{"compound": "scheelite VScO4", "system": "-2% equibiaxial strain in (110)", "method": "PET-OMAD-S (machine-learned potential)", "volume [Å³/atom]": 10, "measured": "unstrained VScO4 (I41/amd): volume = 11.72 Å³/atom (diffraction)"}
{"compound": "Li3Ni", "space_group": "#123", "method": "PBEsol", "B_0 [GPa]": 31}